{"compound": "Zn₅Hg₃S₄Te₄", "space_group": "Pm, No. 6", "method": "HSE06 hybrid DFT", "theoretical widest DOS gap near the Fermi level E_F [eV]": 0.417, "theoretical HOMO-LUMO gap [eV]": 0.417}
{"compound": "stannite-type silver zinc tin sulfide", "system": "ruthenium-for-tin substitution, 1/4 substitution", "method": "B3PW91", "theoretical widest DOS gap near the Fermi level E_F [eV]": 1.185, "theoretical HOMO-LUMO gap [eV]": 1.185}
{"compound": "Au₄FBr₃", "space_group": "Cmm2, No. 35", "method": "TPSSh", "theoretical widest DOS gap near the Fermi level E_F [eV]": 1.875, "theoretical HOMO-LUMO gap [eV]": 1.875}
{"compound": "barium magnesium bismuth fluoride BaMgBiF", "space_group": "P4/nmm, No. 129", "system": "chlorine-for-fluorine substitution, 1/8 substitution", "method": "HSE06 hybrid DFT", "theoretical widest DOS gap near the Fermi level E_F [eV]": 1.514, "theoretical HOMO-LUMO gap [eV]": 1.514, "measured": "undoped BaMgBiF (LaOAgS-type (1111) tetragonal, P4/nmm): band gap 0.9 eV (powder, diffuse reflectance)"}
{"compound": "Zn₅CdS₄Se₂", "space_group": "Pm, No. 6", "method": "HSE06 hybrid DFT", "theoretical widest DOS gap near the Fermi level E_F [eV]": 2.637, "theoretical HOMO-LUMO gap [eV]": 2.637}
{"compound": "ordered InP₀.₆As₀.₄", "space_group": "C2, No. 5", "system": "gallium-for-indium substitution (site 3 of 3), 1/20 substitution", "method": "DD-PBE0", "theoretical widest DOS gap near the Fermi level E_F [eV]": 0.764, "theoretical HOMO-LUMO gap [eV]": 0.764, "measured": "InP0.6As0.4 (alloy, F-43m): band gap 0.93 eV (film, 4 K, photoluminescence)"}
{"compound": "Al₅GaP₃Sb₃", "space_group": "Pmm2, No. 25", "system": "neutral aluminum vacancy defect (next to 4 P), periodic cell with 24 atoms", "method": "HSE06 hybrid DFT", "remark": "doubtful: the moment doesn't fit the electron count, so bands are partly filled on this k-mesh", "theoretical widest DOS gap near the Fermi level E_F [eV]": 0.620, "theoretical HOMO-LUMO gap [eV]": 0.000, "cell spin magnetic moment [μ_B]": 2.5, "maximum site-projected spin moment [μ_B]": 0.406}
{"compound": "wakefieldite (yttrium orthovanadate)", "system": "gold-for-yttrium substitution, 1/6 substitution", "method": "DFT (PBEsol)", "theoretical widest DOS gap near the Fermi level E_F [eV]": 2.005, "theoretical HOMO-LUMO gap [eV]": 0.468, "measured": "undoped YVO4 (I41/amd): band gap 3.78 eV (optical absorption)"}